Calculated properties

Rb2CuSbCl6 in P-3m1, at 6 GPa / PBEsol / lattice constant a: 6.760 Å / lattice constant c: 5.679 Å / density: 4.204 g/cm³ / mean distance to the nearest neighbour: 2.659 Å / shortest distance from Sb to its first shell of neighbours: 2.587 Å / longest distance from Sb to its first shell of neighbours: 2.587 Å
CrTe2 (chromium ditelluride), isolated sheet / PBE / lattice constant a: 3.697 Å / mean distance to the nearest neighbour: 2.704 Å / height between the outermost atoms: 3.321 Å
HfGeTi2O8 in Pmm2 / r2SCAN+rVV10 / lattice constant a: 3.095 Å / lattice constant b: 3.684 Å / lattice constant c: 11.44 Å / density: 6.048 g/cm³ / mean distance to the nearest neighbour: 1.887 Å
As1 I1 Mo1 in Pnma, biaxial ε_∥ = -1%, (001) plane / PBE+D3(BJ) / lattice constant a: 6.258 Å / lattice constant b: 3.380 Å / lattice constant c: 12.39 Å / density: 7.549 g/cm³ / mean distance to the nearest neighbour: 2.618 Å / shortest distance from As to its first shell of neighbours: 2.573 Å
Ge1 N8 Si5 in Pm, +2% strain applied along the [010] axis / r2SCAN / lattice constant a: 7.630 Å / lattice constant b: 2.994 Å / lattice constant c: 7.655 Å / density: 3.557 g/cm³ / mean distance to the nearest neighbour: 1.739 Å / shortest distance from N to its first shell of neighbours: 1.713 Å
TaNbC2 in R-3m / PBE / lattice constant a: 3.168 Å / lattice constant c: 15.53 Å / density: 10.99 g/cm³ / mean distance to the nearest neighbour: 2.236 Å
B1 Pd5 in I4/mmm / PBE / lattice constant a: 3.113 Å / lattice constant c: 17.69 Å / density: 10.52 g/cm³ / mean distance to the nearest neighbour: 2.266 Å
wurtzite gallium(III) arsenide in P6_3mc / PBE / lattice constant a: 4.051 Å / lattice constant c: 6.677 Å / density: 5.061 g/cm³ / mean distance to the nearest neighbour: 2.485 Å / shortest distance from Ga to its first shell of neighbours: 2.485 Å / longest distance from Ga to its first shell of neighbours: 2.498 Å; vs experiment: a = 3.989, c = 6.564 Å (powder); GaAs (F-43m): density = 5.32 g/cm³ (semi-insulating)
Bi3 In3 Sb1 Tl1 in Amm2, biaxial ε_∥ = +3%, (001) plane / PBE / lattice constant a: 5.118 Å / lattice constant b: 10.31 Å / lattice constant c: 9.529 Å / density: 8.573 g/cm³ / mean distance to the nearest neighbour: 3.182 Å / shortest distance from Sb to its first shell of neighbours: 3.233 Å
Li2CrSe2 in P-4m2 / PBEsol / lattice constant a: 4.134 Å / lattice constant c: 5.975 Å / density: 3.639 g/cm³ / mean distance to the nearest neighbour: 2.524 Å
In1 N5 Sc3 Y1 in Cm, biaxial ε_∥ = -0.5%, (010) plane / PBEsol / lattice constant a: 10.72 Å / lattice constant b: 3.264 Å / lattice constant c: 7.890 Å / density: 5.646 g/cm³ / mean distance to the nearest neighbour: 2.238 Å / shortest distance from In to its first shell of neighbours: 2.249 Å
Ga1 In1 N2 in P-4m2 / PBEsol / lattice constant a: 3.335 Å / lattice constant c: 4.777 Å / density: 6.645 g/cm³ / mean distance to the nearest neighbour: 2.014 Å
Nb1 Ru2 Ta1 in P4/mmm / PBE / lattice constant a: 3.060 Å / lattice constant c: 6.862 Å / density: 12.30 g/cm³ / mean distance to the nearest neighbour: 2.725 Å
Li2AgP in P63/mmc, at 4.5 GPa / r2SCAN / lattice constant a: 4.251 Å / lattice constant c: 7.359 Å / density: 4.404 g/cm³ / mean distance to the nearest neighbour: 2.443 Å / shortest distance from Ag to its first shell of neighbours: 2.454 Å / longest distance from Ag to its first shell of neighbours: 2.750 Å
Cd4 S3 Se1 in P3m1, biaxial ε_∥ = -1%, (0001) plane / PBE / lattice constant a: 4.203 Å / lattice constant c: 13.96 Å / density: 4.858 g/cm³ / mean distance to the nearest neighbour: 2.577 Å / shortest distance from Se to its first shell of neighbours: 2.638 Å / longest distance from Se to its first shell of neighbours: 2.681 Å
B1 Ga1 K2 O4 in F-43m / r2SCAN / lattice constant a: 7.547 Å / density: 3.441 g/cm³ / mean distance to the nearest neighbour: 1.927 Å
Be1 Br1 Cl1 in Ima2, -2% strain applied along the [001] axis / r2SCAN+D3(BJ) / lattice constant a: 5.366 Å / lattice constant b: 5.471 Å / lattice constant c: 9.832 Å / density: 2.862 g/cm³ / mean distance to the nearest neighbour: 2.080 Å / shortest distance from Cl to its first shell of neighbours: 2.025 Å
O6 Re1 W1 in P4/mmm, P4/mmm before relaxation / PBEsol / lattice constant a: 3.787 Å / lattice constant c: 7.577 Å / density: 7.122 g/cm³ / mean distance to the nearest neighbour: 1.886 Å / shortest distance from W to another atom: 1.893 Å
Ag2 Cr1 F7 Ni1 in Imma / PBE+U / lattice constant a: 7.476 Å / lattice constant b: 10.50 Å / lattice constant c: 7.720 Å; vs experiment: a = 7.305, b = 10.285, c = 7.673 Å (powder, on the paper's own axes)
Ga1 In1 N6 Sc4 in C2/m, biaxial ε_∥ = -1.5%, (001) plane / PBE / lattice constant a: 16.18 Å / lattice constant b: 3.162 Å / lattice constant c: 5.613 Å / density: 5.478 g/cm³ / mean distance to the nearest neighbour: 2.195 Å / shortest distance from N to its first shell of neighbours: 2.167 Å
Fe8Co7Ni in P4/mmm, at 6 GPa / PBE / lattice constant a: 2.821 Å / lattice constant c: 22.48 Å / density: 8.521 g/cm³ / mean distance to the nearest neighbour: 2.437 Å / shortest distance from Co to its first shell of neighbours: 2.427 Å / longest distance from Co to its first shell of neighbours: 2.444 Å
In3GaN4 in P3m1 / PBE / lattice constant a: 3.486 Å / lattice constant c: 11.35 Å / density: 6.537 g/cm³ / mean distance to the nearest neighbour: 2.095 Å
Cd1 Mg1 S4 Sn2 in Cmmm, at 2 GPa / r2SCAN / lattice constant a: 7.848 Å / lattice constant b: 11.05 Å / lattice constant c: 3.905 Å / density: 4.926 g/cm³ / mean distance to the nearest neighbour: 2.733 Å / shortest distance from Sn to its first shell of neighbours: 2.764 Å
HfTi2Mo3N6 in P3m1, +1.6% biaxial strain in the (0001) plane / r2SCAN / lattice constant a: 2.956 Å / lattice constant c: 16.55 Å / density: 8.567 g/cm³ / mean distance to the nearest neighbour: 2.177 Å / shortest distance from Ti to its first shell of neighbours: 2.122 Å / longest distance from Ti to its first shell of neighbours: 2.154 Å